Simulation summary

At the DFT (r2SCAN) level, K4In4Po3Te (Cm) shows a crystal density of 4.893 g/cm^3, an average nearest-neighbor distance ⟨d$_{NN}$⟩ of 3.182 Å, an a-axis lattice constant of 9.049 Å, a cell parameter along the b axis of 10.82 Å, a unit-cell parameter c of 9.762 Å and a ∠(a, c) of the conventional cell of 103.4 °. At the DFT (PBEsol) level, Ta2Nb4As3Bi3 (Cm) shows an electronic density of states near the Fermi level (within about 0.4 eV) of 0.413 states/eV per atom. According to PBEsol+SOC, MnTeS$_2$ (R$\bar{3}$m, rhombohedral) has an electronic density of states near the Fermi level (within about 0.2 eV) of 0.689 states/eV per atom, a largest local spin magnetic moment μ$_{spin}$ of 2.070 Bohr magnetons and a maximum absolute m$_{orb}$ over all atomic sites of 0.012 Bohr magnetons. According to GLLB-SC, CH$_3$GeNO (Pnma, orthorhombic) (at 4 GPa) has a computed direct gap E$_g$,dir of 7.999 eV. According to AK13, C$_{20}$H$_8$S$_2$ (P2$_1$/c, monoclinic) has a computed direct gap E$_g$,dir of 2.217 eV. According to DSH, C$_{14}$H$_{10}$N$_4$O$_4$ (P$\bar{1}$, triclinic) (at 1.5 GPa) has a computed band-gap energy of 6.1 eV. According to r2SCAN+rVV10, Mo$_3$MnSe$_8$ (R$\bar{3}$m, rhombohedral) (lattice parameters set to Cr$_3$MnSe$_8$ values) has a computed band-gap energy of 0.0 eV. At the DFT (r2SCAN) level, Rh2Cu3 (R-3m) shows an incompressibility of 202 GPa. At the rev-vdW-DF2 level, orthorhombic I (Cmce) shows a computed band-gap energy of 0.8 eV. Measurements on it find a band gap of 1.3 eV. At the DFT (PBEsol) level, ordered VCoSi$_{0.25}$Ge$_{0.75}$ (P$\bar{4}$3m, cubic) shows a volume per atom of 13 Å^3/atom. According to DFT (r2SCAN), Mn$_2$Fe$_2$PtNi$_3$ (I4mm, tetragonal) (remark: doubtful: it relaxed to a cell whose proportions differ from the given one's by over 8%) has an elastic tensor component C$_{13}$ of 152.5 GPa, an elastic tensor component C$_{33}$ of 253.1 GPa, an elastic tensor component C$_{44}$ of 104.9 GPa, a largest local spin magnetic moment μ$_{spin}$ of 3.793 Bohr magnetons, a Hill-averaged Poisson ratio of 0.314 and an aggregate compressional wave velocity V$_P$ of 5.165 km s⁻¹. According to rev-vdW-DF2, BiBr$_2$I (C2/m, monoclinic) has a m$_h$* (harmonic average over directions) of 1.506 mₑ, an arithmetic mean of the Voigt and Reuss shear moduli of 5.43 GPa, a Young's modulus (Voigt–Reuss–Hill average) of 14.12 GPa and a Hill-averaged Poisson ratio of 0.300.